Calculated properties

When KLuSe2 [P-3m1, trigonal] ((10-10) in-plane biaxial strain of +2%) is calculated with MGGAC, the calculated Eg is 2.78 eV.
When Al2Ga2P2AsSb [Pmm2, orthorhombic] is calculated with PET-MAD-S 1.6+D3(BJ) (machine-learned potential), the arithmetic mean of the Voigt and Reuss shear moduli is 39.97 GPa, the Young's modulus (Voigt–Reuss–Hill average) is 100.6 GPa, the highest Gamma-point phonon wavenumber of the calculated cell is 415.9 cm^-1, the E_mix (ref. Ga4P2AsSb and Al4P2AsSb, both Pmm2) is 0.813 meV atom⁻¹, the Poisson's ratio νH in the Hill approximation is 0.259 and the estimated Vickers hardness (empirical correlation) is 6.035 GPa.
When NbVP [P-62m] is calculated with MACE-MPA-0 (machine-learned potential), the lowest optical phonon frequency at Γ (imaginary shown as negative) is 152.6 cm^-1.
We ran HSE12 on PbFeO3 [Pm-3m, cubic] and found that its DOS within ~0.2 eV of EF is 0.107 states/eV per atom, its spin polarisation near the Fermi level is 55.52 % and its maximum atom-resolved spin moment is 3.765 Bohr magnetons. Experiment gives PbFeO3 (charge-ordered orthorhombic perovskite superstructure, Cmcm) an ordered moment of 3.8 μB (for Fe, 2 K, neutron powder diffraction).
We ran GFN1-xTB (tight binding) on Al4P3As [Pmm2, orthorhombic] and found that its atomic volume is 21.4 Å³ per atom.
When paramontroseite vanadium dioxide ((001) in-plane biaxial strain of +2%) is calculated with HSE06, the magnetic moment is 0.33 μ_B/atom.
When Au3Cu [I4/mmm, tetragonal] ((100) in-plane biaxial strain of +1.2%) is calculated with LDA, the DOS within ~0.2 eV of EF is 0.276 states/eV per atom and the avg. Fermi velocity vF is 11.13 10⁵ m/s.
When CuPdAs [P4/nmm, tetragonal] (in the RhPdAs lattice) is calculated with HSE06, the calculated Eg is 0.00 eV.